Calculated properties

Q: What does PET-OMat-S (machine-learned potential) give for PdCo2PtGe2 in P-6m2?
A: The mean atomic volume is 13.9 Å^3/atom.

Q: What does DFT-LDA give for orthorhombic MnFe₃Ge₈ in C222 (-2% axial strain in the [010] direction)?
A: The mean atomic volume is 13.3 Å^3/atom.

Q: What does PBE+D3(BJ) give for tetragonal Au₂WS₄ in P4̄2m (-1.5% axial strain in the [110] direction)?
A: The mean atomic volume is 23.9 Å^3/atom.

Q: What does PET-OMAD-S (machine-learned potential) give for tetragonal WCrO₆ in I4/mmm (external pressure of 7.5 GPa)?
A: The mean atomic volume is 12.2 Å^3/atom.

Task: estimate the SCAN result for AlGaSb2 in P3m1.
Answer: mean atomic volume 29.0 Å^3/atom

Task: estimate the GGA-PBE result for monoclinic NbMoIr₃Co₃ in Pm.
Answer: mean atomic volume 13.5 Å^3/atom

Task: estimate the GGA-PBE result for orthorhombic Ga₄AlAs₄Sb in Imm2 (-3.6% axial strain in the [001] direction).
Answer: mean atomic volume 24.5 Å^3/atom

Task: estimate the MACE-MPA-0 (machine-learned potential) result for CoAgRu2 in P6/mmm.
Answer: mean atomic volume 17.0 Å^3/atom

Q: What does PBE+D3 give for orthorhombic LiH₂N in Pccn?
A: The mean atomic volume is 7.2 Å^3/atom.
Measurements on LiH2N (I-4) find a volume of 8.13 Å³/atom (diffraction).

Q: What does SevenNet-0+D3(BJ) (machine-learned potential) give for orthorhombic hafnium pentatelluride in Cmcm (under biaxial strain of -2% in the (010) plane)?
A: The mean atomic volume is 30.7 Å^3/atom.
In experiments on unstrained HfTe5 (Cmcm), the volume is 32.95 Å³/atom (diffraction).

Q: What does MACE-MPA-0 (machine-learned potential) give for trigonal lutetium(III) fluoride in P3̄c1 (+3.6% axial strain in the [0001] direction)?
A: The mean atomic volume is 11.2 Å^3/atom.

Task: estimate the GGA-PBE result for α-Ti in P63/mmc (+0.5% biaxial strain in the (0001) plane).
Answer: mean atomic volume 17.5 Å^3/atom
In the lab, unstrained Ti (P63/mmc) shows a volume of 17.66 Å³/atom (diffraction).

Task: estimate the RPBE+D3 result for hexagonal zinc tin nitride in P6̄m2.
Answer: mean atomic volume 15.1 Å^3/atom

Task: estimate the PBE+D3(BJ) result for monoclinic Pt₂SSe₃ in P2₁/m (-1.5% axial strain in the [001] direction).
Answer: mean atomic volume 19.2 Å^3/atom

Task: estimate the optB88-vdW result for hexagonal WSeTe in P6₃mc (under biaxial strain of -1.5% in the (0001) plane).
Answer: mean atomic volume 23.1 Å^3/atom

Task: estimate the GGA-PBE result for hexagonal Ag₂InSn in P6̄m2 (+1.5% axial strain in the [0001] direction).
Answer: mean atomic volume 22.3 Å^3/atom

Task: estimate the MACE-MPA-0 (machine-learned potential) result for InGaNSb in Pmm2 (remark: doubtful: it relaxed to a cell whose proportions differ from the given one's by over 8%).
Answer: mean atomic volume 21.5 Å^3/atom

Task: estimate the PET-OMat-S (machine-learned potential) result for tetragonal Gd₂SiWO₈ in I4̄.
Answer: mean atomic volume 12.4 Å^3/atom

Q: What does PET-OMat-S (machine-learned potential) give for tetragonal Ni₄AgZn₅ in P4/mmm?
A: The mean atomic volume is 12.8 Å^3/atom.

Q: What does GGA-PBE give for rhombohedral InBSb₂ in R3m?
A: The mean atomic volume is 26.8 Å^3/atom.

Q: What does GGA-PBEsol give for hexagonal W₂Mn₃Si in P6₃/mmc (-2.4% axial strain in the [0001] direction)?
A: The mean atomic volume is 12.2 Å^3/atom.

Task: estimate the SevenNet-0 (machine-learned potential) result for rhombohedral CsTlPb₂F₆ in R3 (under biaxial strain of +0.5% in the (0001) plane).
Answer: mean atomic volume 22.6 Å^3/atom

Task: estimate the CHGNet 0.3.0 (machine-learned potential) result for rhombohedral tungsten(III) fluoride in R3̄c (remark: doubtful: it relaxed to a cell whose proportions differ from the given one's by over 8%).
Answer: mean atomic volume 17.2 Å^3/atom

Task: estimate the MACE-MPA-0+D3(BJ) (machine-learned potential) result for monoclinic CdZn₃O₄ in Cm (ordering with P1 symmetry, 46% of pairs unlike).
Answer: mean atomic volume 13.1 Å^3/atom

Task: estimate the GGA-PBEsol result for orthorhombic ScPb₂TaO₆ in Pmm2 (under biaxial strain of +0.5% in the (001) plane).
Answer: mean atomic volume 13.6 Å^3/atom

Task: estimate the SevenNet-0 (machine-learned potential) result for orthorhombic distrontium copper trioxide in Immm (-0.75% axial strain in the [010] direction).
Answer: mean atomic volume 14.9 Å^3/atom
Measurements on unstrained Sr2CuO3 (Immm) find a volume of 14.54 Å³/atom (diffraction).

Task: estimate the PET-OMAD-S (machine-learned potential) result for hexagonal Li₂AuAgSn₂ in P6̄m2 (under biaxial strain of -1% in the (0001) plane).
Answer: mean atomic volume 18.7 Å^3/atom

Task: estimate the GGA-PBEsol result for orthorhombic Co₄Fe₄CO in Pmmm.
Answer: mean atomic volume 10.2 Å^3/atom

Q: What does PET-MAD-S 1.6 (machine-learned potential) give for orthorhombic YIn₃N₄ in Pmmm?
A: The mean atomic volume is 13.1 Å^3/atom.

Task: estimate the SevenNet-l3i5 (machine-learned potential) result for tetragonal Hf₃ZrO₈ in P4̄m2.
Answer: mean atomic volume 11.4 Å^3/atom

Task: estimate the PET-OMat-S (machine-learned potential) result for Ba2LaCu3O7 in Pmmm.
Answer: mean atomic volume 14.2 Å^3/atom

Q: What does DFT-LDA give for PbSi7C5Ge3 in Pm?
A: The mean atomic volume is 14.3 Å^3/atom.